Calculated properties

LDA predicts that ordered Cd₀.₇₅Hg₀.₂₅Se₀.₅Te₀.₅ [Pmm2] (ε_biax = -1% in the (001) plane) has an average volume per atom of 30.2 Å^3/atom.

PBE predicts that HfFeH₂ [Cmmm] (remark: doubtful) has an average volume per atom of 8.6 Å^3/atom.

LDA gives SrPbNbTiO6 [I-4] an average volume per atom of 12.2 Å^3/atom.

PET-OMat-S (machine-learned potential) gives Mo3InSe3 [P63/m] an average volume per atom of 22.9 Å^3/atom.

PBEsol predicts that LuRh₃C [Pm-3m] has an average volume per atom of 13.7 Å^3/atom.

PET-OMAD-S (machine-learned potential) predicts that WRu3 [R-3m] has an average volume per atom of 14.2 Å^3/atom.

PBEsol predicts that B2 MgAg [Pm-3m] has an average volume per atom of 17.7 Å^3/atom. As measured, it has a volume of 18.00 Å³/atom (diffraction).

AM05 gives HfZrCN [P-6m2] an average volume per atom of 12.1 Å^3/atom.

SevenNet-0 (machine-learned potential) gives sodium lanthanum titanate (NaLaTi₂O₆) [I-42m] (ε_biax = -1.2% in the (001) plane) an average volume per atom of 11.6 Å^3/atom.

LDA gives TiSiN₂O [Cc] (ε_biax = +2.4% in the (001) plane) an average volume per atom of 14.2 Å^3/atom.

rVV10 predicts that Ge₂SbScTe₅ [P3m1] (ε_biax = +2.4% in the (0001) plane) has an average volume per atom of 31.0 Å^3/atom.

PBE gives CuMnP [P4/nmm] (+1.2% strain applied along the [100] axis) an average volume per atom of 12.6 Å^3/atom.

PBE+U gives LiEuSn [P6₃mc] an average volume per atom of 27.8 Å^3/atom.

PBEsol gives Ge3Si3N8 [R3] (-0.75% uniaxial strain along [0001]) an average volume per atom of 10.4 Å^3/atom.

PBE gives Hf₂TiCrN₄ [P2/m] (ε_biax = +1% in the (100) plane) an average volume per atom of 10.6 Å^3/atom.

r2SCAN gives La₂ScAlO₆ [P4/mmm] (under 2.5 GPa) an average volume per atom of 12.0 Å^3/atom.

PBEsol predicts that CuPt-ordered Ga2AsSb [R3m] (+1.5% uniaxial strain along [0001]) has an average volume per atom of 26.0 Å^3/atom.

PET-MAD-S 1.6 (machine-learned potential) predicts that monoclinic zirconium(IV) oxide [P2₁/c] (+1.5% strain applied along the [010] axis) has an average volume per atom of 11.8 Å^3/atom. In the lab, unstrained ZrO2 (P21/c) shows a volume of 11.73 Å³/atom (298 K, diffraction).

PET-OMAD-S (machine-learned potential) gives TaVN₂ [P-6] an average volume per atom of 10.1 Å^3/atom.

LDA gives Ba₂PbP₂ [Cmc2₁] an average volume per atom of 30.3 Å^3/atom.

LDA predicts that Ta2Nb2C3Si [R3m] has an average volume per atom of 12.3 Å^3/atom.

MACE-MPA-0 (machine-learned potential) gives BaMn₂Sb₂ [I4/mmm] (+2.4% strain applied along the [110] axis) (remark: not the ground state) an average volume per atom of 26.4 Å^3/atom.

Stillinger-Weber (force field) predicts that Hg₆SSe₂Te₃ [P3m1] has an average volume per atom of 30.2 Å^3/atom.

PBE predicts that Er₂Ti₂Ni₁₅ [R-3m] has an average volume per atom of 12.8 Å^3/atom.

WC gives hcp copper (ε_biax = +2.4% in the (11-20) plane) an average volume per atom of 11.8 Å^3/atom. Measurements on unstrained Cu (Fm-3m) find a volume of 11.79 Å³/atom (293 K, diffraction).

PET-OMat-S (machine-learned potential) gives ordered Mg₀.₅Zn₀.₅SiO₃ [Cm] an average volume per atom of 10.7 Å^3/atom.

PET-OMAD-S (machine-learned potential) gives TiSF2 [P4/mmm] an average volume per atom of 17.4 Å^3/atom.

PET-OMat-S+D3(BJ) (machine-learned potential) gives BaLaBiCl8 [C2] an average volume per atom of 26.1 Å^3/atom.

PET-MAD-S 1.6 (machine-learned potential) gives B2 VRu [Pm-3m] an average volume per atom of 13.4 Å^3/atom. In experiments on VRu (Pm-3m), the volume is 13.37 Å³/atom (diffraction).

LDA gives YBi2O4Cl [P4/mmm] (+2.25% biaxial strain in the (110) plane) an average volume per atom of 16.6 Å^3/atom. Experiment gives unstrained YBi2O4Cl (P4/mmm) a volume of 16.46 Å³/atom (diffraction).

MACE-MPA-0 (machine-learned potential) predicts that HfTa₂Nb₂N₅ [I4mm] (ε_biax = +1.6% in the (001) plane) has an average volume per atom of 11.3 Å^3/atom.

MACE-MPA-0 (machine-learned potential) predicts that HfRuSi [F-43m] has an average volume per atom of 18.3 Å^3/atom.